First-principles data

compound  symmetry  system  method  result  observed
Mn4O3S  I222  -  PBE  density 4.42 g/cm^3; decomposition energy ΔEd (compound minus competing phases) 24 meV atom⁻¹; cohesive energy 4.69 eV/atom  -
B₃MnTa  Cmcm, no. 63  u: 5.7, double counting: fixed, kelvin: 600  PBEsol+DMFT at 600 K with U = 5.7 eV and a fixed double counting  share of the density of states projected onto magnetic ions at the poorer gap edge in dynamical mean-field theory (0 if there is no gap or a wide band sets it) 0.0 %  -
B₂IrPt₂  P6₃/mmc, no. 194  -  r²SCAN  bulk modulus B0 258 GPa  -
EuGa₂Te₄  I422, no. 97  -  PBE  theoretical VBM–CBM gap 0.0 eV  EuGa2Te4 (Imma): band gap = 1.1 eV (powder, 295 K, diffuse reflectance)
MnO₆Sr₂V  I4/mmm, no. 139  -  r²SCAN  enthalpy of formation -2.8 eV/atom  -
Ag₂I₆Re  I4/mmm, no. 139  -  r²SCAN+rVV10  theoretical VBM–CBM gap 0.1 eV  -
I₄OU  I4/m, no. 87  -  r²SCAN+rVV10  net magnetic moment μ 0.0 μB per atom  -
Ni₅PtTi₂  C2/c, no. 15  -  r²SCAN  mean atomic volume 12 Å3/atom  -
FeScSi₂Ti  C2/m, no. 12  -  r²SCAN  net magnetic moment μ 0.0 μB per atom  -
BBaClO₂  P2₁, no. 4  -  optB86b-vdW  net magnetic moment μ 0.0 μB per atom  -
Ba₂Mn₂Sb₃Sn  Immm, no. 71  -  r²SCAN  enthalpy of formation -0.7 eV/atom  -
Li2EuO2  P-3m1  -  PBE  mean atomic volume 12 Å3/atom  -
YPt2Si2  P4/nmm  -  PBEsol  net magnetic moment μ 0.0 μB per atom  -
BaBi₂Pb  P4/mmm, no. 123  -  r²SCAN+rVV10  theoretical VBM–CBM gap 0.0 eV  -
IrSbTe  Pca2₁, no. 29  -  r²SCAN+rVV10  density 11.06 g/cm^3; decomposition energy ΔEd (compound minus competing phases) -94 meV atom⁻¹; cohesive energy 4.79 eV/atom  IrSbTe (pyrite type, P213): density = 11.2 g/cm³ (298 K, ordered, X-ray density)
CuFeCr4S8  F-43m  transition: Curie  r²SCAN linear response, mean field  TC^MFA (linear response) 465 K  -
BaLaO₆Ti₂  P4/mmm, no. 123  -  PBE  enthalpy of formation -3.2 eV/atom  -
I₄O₃Ta₂  R3, no. 146  -  r²SCAN  density 5.09 g/cm^3; decomposition energy ΔEd (compound minus competing phases) 57 meV atom⁻¹; cohesive energy 4.96 eV/atom  -
FeMnN₃Si  C2, no. 5  -  r²SCAN  theoretical VBM–CBM gap 1.1 eV  -
BC₈N  Pc, no. 7  -  r²SCAN+rVV10  net magnetic moment μ 0.0 μB per atom  -
LiO₅RbSi₂  P2₁, no. 4  -  evGW0  theoretical VBM–CBM gap 8.7 eV  -
BaS3  P21212  -  r²SCAN+rVV10  enthalpy of formation -1.3 eV/atom  -
C₂NaO₆Y  P222, no. 16  -  r²SCAN  density 2.34 g/cm^3; cohesive energy 5.97 eV/atom  -
HClO  R-3  -  r²SCAN+D4  density 1.38 g/cm^3  -